Calculated properties

* rhombohedral ordered Sn0.5Ge0.5 (space group #166): PBEsol lattice constant a 4.324 Å, lattice constant c 21.18 Å
* orthorhombic TiVSi4 (space group #38): PBEsol lattice constant a 3.551 Å, lattice constant b 3.453 Å, lattice constant c 13.01 Å, density 4.396 g/cm³, mean distance to the nearest neighbour 2.467 Å, shortest distance between two atoms 2.388 Å
* rhombohedral GeBi2Se2Te2 (space group #160): rev-vdW-DF2 lattice constant a 4.235 Å, lattice constant c 40.36 Å
* 1T-hafnium disulfide, substitutional nitrogen impurity at the sulfur site (NS), under +3% of biaxial strain in the (0001) plane, 5.56% N: PBE+D3(BJ) lattice constant a 3.706 Å, lattice constant c 5.578 Å, mean distance from the doped site to its 3 nearest neighbours 2.055 Å, change in volume per atom -1.902 %
* Fe (iron), (111) surface slab, about 10 Å thick: PBEsol (remark: doubtful) lattice constant a 2.406 Å, mean distance to the nearest neighbour 2.395 Å, height between the outermost atoms 7.855 Å
* zinc-blende indium bismuthide: PBE lattice constant a 6.845 Å, density 6.705 g/cm³, mean distance to the nearest neighbour 2.964 Å, shortest distance between two atoms 2.964 Å
* triclinic Hg2ZnTe3 (space group #1): r²SCAN lattice constant a 4.526 Å, lattice constant b 7.873 Å, lattice constant c 11.99 Å
* C54-titanium disilicide: PBE lattice constant a 4.806 Å, lattice constant b 8.268 Å, lattice constant c 8.557 Å; vs observed: a = 4.8, b = 8.268, c = 8.552 Å (diffraction, on the paper's own axes)
* Co2GaAs (space group P21): PBE lattice constant a 4.638 Å, lattice constant b 4.623 Å, lattice constant c 4.711 Å, density 8.642 g/cm³, mean distance to the nearest neighbour 2.345 Å, β of the conventional cell 92.86 °
* triclinic BiSb3Te6 (space group #1): r²SCAN+D3(BJ) lattice constant a 4.305 Å, lattice constant b 7.468 Å, lattice constant c 10.67 Å
* Na3BiO4 (space group Cmmm), N substituting for O (6-fold site), under -0.8% of biaxial strain in the (001) plane (on the ordered crystal's own axes), 6.25% N: PBEsol lattice constant a 6.659 Å, lattice constant b 9.331 Å, lattice constant c 3.328 Å, mean distance from the doped site to its 6 nearest neighbours 2.384 Å, change in volume per atom 0.234 %
* rhombohedral Al2NP (space group #160): PBE+D3(BJ) lattice constant a 3.442 Å, lattice constant c 17.36 Å